Simulation summary

When double perovskite Cs2NaScBr6 (Fm-3m) is calculated with r²SCAN, the atomic volume is 34.2 A^3/atom. We ran r²SCAN on InHf₃S₆ (P3̄1m, trigonal) and found that its atomic volume is 26.6 A^3/atom. We ran r²SCAN on the (001) surface of TaO(AsO4) (P4/n) and found that its surface energy σ is 0.62 J/m^2. When CsCl-type TiZn(1 1 0) is calculated with r2SCAN+rVV10, the surface energy σ is 2.31 J/m^2. When La incorporated on the Th sublattice in Th₅O₆Se₄ (I4/mmm, tetragonal) is calculated with r2SCAN, against HSE06's band edges, the donor level below the CBM is 1.77 eV. We ran r²SCAN on KNaGdNbO5 (P4/nmm) and found that its net spin moment is 0.78 μB per atom. When ThIrSn3 (I4mm) is calculated with r2SCAN+rVV10, the net spin moment is 0.00 μB per atom. Experimentally, Li3TaO4 (C2/c) has a volume of 9.43 Å³/atom (293 K, diffraction). We ran r²SCAN on β-lithium orthotantalate and found that its atomic volume is 9.3 A^3/atom. We ran VASP (PBEsol with hybrid band edges) on GaSb with 40% AlSb, doped with 10^19.33 cm⁻³ Zn, grown at 700 °C with anion share 0 and 10^−3 bar of hydrogen, annealed at 350 °C (remark: in holes, at the solubility limit) and found that its log₁₀ of the upper limit on doping in cm⁻³ is 19.85. When TcPt3B (P3m1) is calculated with r²SCAN, the E_form is -0.09 eV per atom. When Sr₃AsN(2 1 1) (Pm3̄m, cubic) is calculated with r2SCAN+rVV10, the surface energy σ is 0.90 J/m^2. When Sr3Cu2P2Se (R-3m) is calculated with r2SCAN+rVV10, the E_form is -1.30 eV per atom. When Ba3Zn6Si4TeO20 (C2/m) is calculated with r²SCAN, the net spin moment is 0.00 μB per atom. When NbRhSb (Pnma, orthorhombic) is calculated with GGA-PBEsol, the atomic volume is 17.4 A^3/atom. When UVO₅F (C2/m, monoclinic) is calculated with r²SCAN, the atomic volume is 15.3 A^3/atom. When Ba₂ZnGe₂OSe₂S₄ (P4̄2₁m, tetragonal) is calculated with r²SCAN, the ρ is 4.19 g/cc, the energy above the convex hull of competing phases is 15 meV/atom and the cohesive energy per atom is 4.17 eV per atom. When CsSb2Se4 (P-1) is calculated with an optimally tuned hybrid (PBE-based), the optimally tuned short-range exact-exchange fraction is 29.3 % and the Wannier spread Ω of the orbital used for tuning is 2.72 Å². We ran our DFT code (PBEsol) on HfO2: monoclinic HfO2 with 2 C and 1 N added, and 1 O removed, in charge state +1, structure 4e1270 and found that its energy difference ΔE with respect to the starting configuration is -1.88 eV. We ran r2SCAN+rVV10 on CdZnS2 (I-42d) and found that its ρ is 4.57 g/cc, its energy above the convex hull of competing phases is 7 meV/atom and its cohesive energy per atom is 3.16 eV per atom. We ran our DFT code (PBE) on the Au/Ir/Pd(111) slab with an applied strain of −0.3% and found that its d-band center is -3.80 eV, its minimum exchange energy with the second layer is 0.41 eV, its ORR overpotential is 0.680 V and its dissolution potential U_diss is 1.59 V. We ran r²SCAN on DyHfGa₆ (Fm3̄m, cubic) and found that its E_form is -0.46 eV per atom. We ran r²SCAN on the (10-12) surface of Mg2TiO3 (P63/mmc) and found that its surface energy σ is 1.62 J/m^2. Experiment gives AuZn (Pm-3m) a volume of 16.23 Å³/atom (diffraction). When B2 AuZn (Pm3̄m, cubic) is calculated with r²SCAN, the atomic volume is 15.6 A^3/atom. When Ti₄Cd₅N₃ (P6₃/mmc, hexagonal) is calculated with r²SCAN, the net spin moment is 0.00 μB per atom. We ran vdW-DF-cx on ScSe₃ (P2₁/m, monoclinic) and found that its atomic volume is 22.6 A^3/atom. When AuCu3-type YIn3 (Pm-3m) is calculated with GGA-PBE, the net spin moment is 0.00 μB per atom. When Ag2HfCl6 (P-31m) is calculated with r2SCAN+rVV10, the atomic volume is 23.7 A^3/atom. When Ni₄SiP (Pmn2₁, orthorhombic) is calculated with r²SCAN, the net spin moment is 0.00 μB per atom. We ran r²SCAN on LaPoI (P2₁/c, monoclinic) and found that its net spin moment is 0.00 μB per atom. When Nb3Os (Pm-3n) is measured, the volume is 16.93 Å³/atom (diffraction). When Nb₃Os (P4/mmm, tetragonal) is calculated with r²SCAN, the atomic volume is 16.8 A^3/atom. When scandium monoxide (ScO) (Fm3̄m, cubic) (no spin) is calculated with r²SCAN, the E_form is -3.12 eV per atom. When 50 nm Ge with [P] = 2×10¹⁹ cm⁻³ on a background of [Ga] = 1×10¹⁶ cm⁻³ (anneal: 550 °C, 2500 s) is calculated with VASP (PBE), the electrically active impurity concentration at the surface is 1.93 10¹⁹ cm⁻³.